We ran GW (G₀W₀@r2SCAN) on monoclinic Cd3Hg3SSe5 [No. 8] and found that its computed VBM–CBM gap is 0.43 eV.
When rhombohedral Zr3TaC2N2 [No. 166] ((0001)-plane biaxial strain: +2%, cell clamped out of plane) is calculated with DFT (PBEsol), the electronic density of states near the Fermi level (within about 0.2 eV) is 0.306 states/eV per atom, the E_strain is 18.05 meV per atom and the half-trace of the in-plane stress tensor (compression negative) is 11.93 GPa.
When W2S3Se [Cm] (-1.2% biaxial strain in the (100) plane) is calculated with r2SCAN+D3(BJ), the direction-averaged hole mass m_h (harmonic mean) is 0.749 mₑ, the E_strain is 5.109 meV per atom and the half-trace of the in-plane stress tensor (compression negative) is -3.638 GPa.
When tetragonal Ti2WGe2 [No. 127] is calculated with DFT (PBEsol), the lowest optical phonon frequency at Γ (imaginary shown as negative) is 87.63 cm-1.
When hexagonal MoC (molybdenum monocarbide) [No. 194] (cell parameters taken from MoN) is calculated with DFT (r2SCAN), the B_0 is 418 GPa.
We ran PET-OMat-S (machine-learned potential) on Y2TaNb3Ge4 [C222] and found that its formation energy per atom is -0.59 eV per atom.
We ran PET-MAD-S 1.6 (machine-learned potential) on HfCdMg2 [P4/mmm] and found that its Voigt–Reuss–Hill shear modulus is 26.65 GPa, its VRH Young's modulus is 70.55 GPa, its elastic stiffness constant C11 is 80.78 GPa, its elastic stiffness constant C12 is 72.57 GPa, its elastic stiffness constant C13 is 50.46 GPa and its elastic stiffness constant C33 is 92.09 GPa.
In experiments on unstrained ZrMo2O8 (C2/c), the volume is 13.00 Å³/atom (diffraction). We ran rev-vdW-DF2 on ZrMo2O8 [P-3m1] (-1% uniaxial strain along [1-100]) (remark: doubtful: it relaxed to a cell whose proportions differ from the given one's by over 8%) and found that its volume is 15.8 Å3/atom.